DFT results

When SmMn₂Si₂ (samarium manganese silicide) [I4/mmm] ((001) biaxial strain, ε = -1%) is calculated with PBEsol, the lattice constant a is 3.839 Å, the length of lattice vector c is 10.50 Å, the density ρ is 6.789 g/cm^3, the average distance from each atom to its closest neighbor is 2.472 Å, the smallest first-neighbour distance of manganese is 2.339 Å and the first-shell Mn bond distance (max.) is 2.339 Å. In experiments on unstrained SmMn2Si2 (tetragonal ThCr2Si2-type, I4/mmm), a = 3.973, c = 10.503 Å (300 K, powder XRD).
When WReO₆ (tungsten rhenium oxide) [P4/mmm] (initially P4/mmm) is calculated with PBE, the theoretical band gap is 0.00 eV.
We ran PET-OMat-S (machine-learned potential) on Hf2VO6 [P-3m1] and found that its volume per atom is 10.4 Å³/atom.
When ordered Ge₀.₂Sn₀.₈C [R3m] is calculated with rev-vdW-DF2, the volume per atom is 15.5 Å³/atom.
We ran PBE on the Lu-Nd-V-Cd compound Lu₅Nd₃VCd₃ [P6₃mc] and found that its volume per atom is 27.6 Å³/atom.
When EuIn₂Ir₄Ge₄ (europium indium iridium germanide) [I4̄2m] is calculated with PBE+U, the E_f is -0.47 eV/atom.
When InBNSb [Pmm2] is calculated with rev-vdW-DF2, the N(E) within ~0.2 eV of EF is 0.336 states/eV per atom.
When ordered In₀.₅Ga₀.₅Se₀.₅Te₀.₅ [P6̄m2] (at p = 1 GPa) is calculated with PBE+D3(BJ), the volume change is -3.213 %.